Simulation summary

HSE06+D3(BJ) run on Cl3IPt [C2/m] (remark: doubtful) finished: calculated bandgap energy = 1.30 eV
hybrid DFT (HSE06) run on Al6Co3NiTi2 [I4mm], at 1.5 GPa finished: calculated bandgap energy = 0.00 eV
PET-OMat-S (machine-learned potential) run on Al3CuNi2 [Cmmm], at 10 GPa finished: V/N = 11.6 Å3/atom
vdW-DF2 run on AsO5Ta [P4/nmm] finished: electron effective mass m* = 0.51 mₑ
hybrid DFT (HSE06) run on Ga2IrSc [Cmcm], -1.5% uniaxial strain along [010] finished: V/N = 16.8 Å3/atom
DFT (PBEsol) run on L21 Cu2InZr finished: density of states within about 0.2 eV of the Fermi energy = 0.331 states/eV per atom, ⟨vF⟩ = 6.884 10⁵ m/s, VRH shear modulus G = 55.75 GPa, VRH Young's modulus = 146.7 GPa, elastic constant C11 = 177.0 GPa, elastic constant C12 = 110.5 GPa
BEEF-vdW run on CuLa4Zn [P4/mmm] finished: V/N = 30.0 Å3/atom
DFT-LDA run on LiNaSe2Zn [P3m1] finished: hole conductivity effective mass (directional harmonic mean) = 0.454 mₑ, VRH shear modulus G = 21.68 GPa, VRH Young's modulus = 55.03 GPa, elastic constant C11 = 81.34 GPa, elastic constant C12 = 32.19 GPa
PET-MAD-S 1.6 (machine-learned potential) run on F6Rb3Zn [P-1] (remark: without LO-TO splitting) finished: highest Γ-point phonon frequency = 474 cm-1
DFT (PBEsol) run on HfO6Sc2Zn [R3] finished: hole conductivity effective mass (directional harmonic mean) = 2.038 mₑ, VRH shear modulus G = 65.24 GPa, VRH Young's modulus = 174.1 GPa, elastic constant C11 = 300.6 GPa, elastic constant C12 = 160.3 GPa
HISS run on laitakarite (Bi4Se3), +1% biaxial strain in the (0001) plane finished: calculated bandgap energy = 0.00 eV
PBEsol+D3 run on Al3In3P5Sb [Cm] (remark: doubtful: it includes the strain energy of another functional's geometry) finished: enthalpy of formation = -0.29 eV/atom
LDA (VWN) run on MoTa2V2W [P4mm] finished: density of states within about 0.2 eV of the Fermi energy = 1.067 states/eV per atom
SevenNet-0 (machine-learned potential) run on CuNb4Sn [I422] finished: VRH shear modulus G = 42.45 GPa, VRH Young's modulus = 118.8 GPa, elastic constant C11 = 239.3 GPa, elastic constant C12 = 172.8 GPa, elastic constant C13 = 171.6 GPa, elastic constant C33 = 256.4 GPa
PET-MAD-S 1.6 (machine-learned potential) run on Lu2C3N6 [C2/m] (remark: without LO-TO splitting) finished: highest Γ-point phonon frequency = 2055 cm-1 [expt.: Lu2C3N6 (R-3c): highest zone-centre phonon = 2080 cm⁻¹ (infrared)]
hybrid DFT (HSE06) run on CaMgO8S2 [P-3m1] finished: unit-cell edge length a = 5.079 angstrom, lattice parameter c = 6.652 angstrom, ρ = 2.866 g/cm3, mean NN distance = 1.597 angstrom